Simulation summary

* In₆P₅As (C222), +3% biaxial strain in the (001) plane: LAK calculated minimum direct band gap 1.128 eV
* Ti₂N₂O (Cmc2₁), +1.5% uniaxial strain along [100]: PBEsol calculated minimum direct band gap 2.174 eV
* ZrSiC₂ (R3m), +3% biaxial strain in the (0001) plane: PBE0 calculated minimum direct band gap 2.612 eV
* InGaAl₂Sb₄ (Pm): SCAN calculated minimum direct band gap 0.158 eV
* Li₂LuCl₅ (I4/m), -2.25% uniaxial strain along [110], other dimensions held: HSE06@PBE calculated minimum direct band gap 6.367 eV
* HfZrTi₂O₈ (Pmm2), +1.5% shear strain between [001] and [010]: PBEsol calculated minimum direct band gap 2.222 eV
* GeSiO₄ (P-6m2), at 2 GPa: PBE0 calculated minimum direct band gap 7.142 eV
* YTaO₄ (P-4m2): GW (G₀W₀@PBE) calculated minimum direct band gap 4.005 eV [lab value: YTaO4 (C2/c): optical gap 5.0 eV (single crystal, absorption edge from Tauc plots of polarized transmittance)]